Simulation summary

NaLiTlSb in R3m by WC (remark: doubtful: it relaxed to a cell whose proportions differ from the given one's by over 8%) → DOS near EF (about ±0.2 eV) 0.240 states/eV per atom, Fermi-surface average of vF 4.608 10⁵ m/s
rock-salt tantalum(IV) carbide, (110) biaxial strain, ε = -1.5% by LDA (VWN) → DOS near EF (about ±0.2 eV) 0.311 states/eV per atom, Fermi-surface average of vF 9.444 10⁵ m/s
Co2ZrGe2 in I4/mmm, +0.8% biaxial strain in the (110) plane by HSE03 → DOS near EF (about ±0.2 eV) 0.362 states/eV per atom, total energy per atom referenced to zero strain 2.193 meV per atom, average in-plane stress (σxx + σyy)/2 (tensile > 0) 2.963 GPa
MnRu3Ga2 in P-3m1, with the lattice vectors of MnNi3Ga2 by r2SCAN+SOC → DOS near EF (about ±0.2 eV) 0.497 states/eV per atom, maximum local spin moment 2.824 μ_B, largest magnitude of the atomic orbital moment μL 0.013 μ_B
HfNbRuZn in I4/mmm, +3.38% [001]/[110] shear strain by PBEsol → DOS near EF (about ±0.2 eV) 0.733 states/eV per atom, total energy per atom referenced to zero strain 3.687 meV per atom, shearing stress (τ) 2.224 GPa
MgHfIrAl in F-43m by BLYP → DOS near EF (about ±0.2 eV) 0.341 states/eV per atom, Fermi-surface average of vF 3.576 10⁵ m/s
Mg6PtAg in I4/mmm by r2SCAN+rVV10 → DOS near EF (about ±0.2 eV) 0.262 states/eV per atom
TaPt in Pmma, +1% uniaxial strain along [001] by LDA → DOS near EF (about ±0.2 eV) 0.830 states/eV per atom, Fermi-surface average of vF 3.887 10⁵ m/s
Y4In3GaSe2 in Pm, +1.6% uniaxial strain along [010] by LDA → DOS near EF (about ±0.2 eV) 0.240 states/eV per atom
Sb3AlN3P in P3m1 by r2SCAN+rVV10 → DOS near EF (about ±0.2 eV) 0.144 states/eV per atom
Ti2TaGe in Fm-3m, on the lattice of Ti2TaSn by rVV10 → DOS near EF (about ±0.2 eV) 0.854 states/eV per atom, Fermi-surface average of vF 3.010 10⁵ m/s
Hf2RhAu3 in P4mm by HSE06 → DOS near EF (about ±0.2 eV) 0.347 states/eV per atom
Ta3VN2 in P3m1 by WC → DOS near EF (about ±0.2 eV) 0.445 states/eV per atom
RuRh2Ag in P4/mmm by HSE12s → DOS near EF (about ±0.2 eV) 0.736 states/eV per atom, Fermi-surface average of vF 5.582 10⁵ m/s
molybdenum, +1% strain along [110], no Poisson relaxation by r²SCAN → DOS near EF (about ±0.2 eV) 0.571 states/eV per atom, Fermi-surface average of vF 8.333 10⁵ m/s, Drude plasma energy ħω_p averaged over directions 8.551 eV, directionally averaged resistivity–mean free path product 6.369 10⁻¹⁶ Ω m², total energy per atom referenced to zero strain 2.222 meV per atom, uniaxial stress σ (positive in tension) 4.283 GPa; vs measured: Mo (Im-3m): product of resistivity and mean free path 6.2 10⁻¹⁶ Ω m² (film, 295 K, by Fuchs' model, Fuchs-Sondheimer fit of resistivity against thickness); unstrained Mo (Im-3m): plasma energy 7.46 eV (Drude fit by eye to infrared optical constants)
Sc2HfO in P63/mmc by r²SCAN → DOS near EF (about ±0.2 eV) 0.796 states/eV per atom
BaRhCl6 in R-3m by PBEsol → DOS near EF (about ±0.2 eV) 0.802 states/eV per atom, spin polarization near the Fermi level -26.27 %, maximum local spin moment 0.335 μ_B
Hf3Pb in Cmcm by PBEsol → DOS near EF (about ±0.2 eV) 0.786 states/eV per atom
PdNi2Ge4 in R-3m, (0001) biaxial strain, ε = +4.5% by PBEsol → DOS near EF (about ±0.2 eV) 0.374 states/eV per atom, total energy per atom referenced to zero strain 45.11 meV per atom, average in-plane stress (σxx + σyy)/2 (tensile > 0) 9.804 GPa
GdIr2Ga2 in I4/mmm by PBEsol+U+SOC → DOS near EF (about ±0.2 eV) 0.502 states/eV per atom, maximum local spin moment 6.885 μ_B, largest magnitude of the atomic orbital moment μL 0.007 μ_B
NbWSSe3 in P3m1 by r2SCAN+rVV10 → DOS near EF (about ±0.2 eV) 0.447 states/eV per atom
HfZrGeN in P-6m2, with the lattice vectors of HfZrSnN by BLYP → DOS near EF (about ±0.2 eV) 0.406 states/eV per atom
VW2 in C2/m by PBEsol → DOS near EF (about ±0.2 eV) 0.506 states/eV per atom, Voigt–Reuss–Hill shear modulus 113.8 GPa, aggregate Young's modulus Y (VRH) 300.9 GPa, Hill-averaged Poisson ratio 0.322, longitudinal acoustic velocity (polycrystalline average) 5.253 km s⁻¹, transverse acoustic velocity vT in polycrystalline form 2.691 km s⁻¹
NbMo2Cu in P4/mmm by PBEsol+SOC → DOS near EF (about ±0.2 eV) 0.724 states/eV per atom
Zr2PdPtCu2In2 in P-4m2 by LDA → DOS near EF (about ±0.2 eV) 0.421 states/eV per atom
VSTe in R-3m by HSE06+D3(BJ) → DOS near EF (about ±0.2 eV) 0.268 states/eV per atom, spin polarization near the Fermi level 32.30 %, Voigt–Reuss–Hill shear modulus 17.01 GPa, aggregate Young's modulus Y (VRH) 44.70 GPa, C11 78.83 GPa, C12 59.04 GPa
GeSb2Se2Te2 in R-3m by r2SCAN+SOC → DOS near EF (about ±0.2 eV) 0.127 states/eV per atom
HfCuZn4 in P6/mmm, with the lattice vectors of HfPdZn4 by LDA → DOS near EF (about ±0.2 eV) 0.409 states/eV per atom
Ba2YZrO6 in C2/m, +2.4% equibiaxial strain in (001), other strain components zero by PBEsol → DOS near EF (about ±0.2 eV) 1.048 states/eV per atom, total energy per atom referenced to zero strain 14.07 meV per atom, average in-plane stress (σxx + σyy)/2 (tensile > 0) 5.813 GPa
Lu3GaC in Pm-3m by PBEsol+U → DOS near EF (about ±0.2 eV) 0.168 states/eV per atom
CoRu3 in C2/m by HSE12s → DOS near EF (about ±0.2 eV) 0.773 states/eV per atom, Fermi-surface average of vF 5.349 10⁵ m/s
Heusler ScPd2In in Fm-3m by HISS → DOS near EF (about ±0.2 eV) 0.368 states/eV per atom, Fermi-surface average of vF 8.781 10⁵ m/s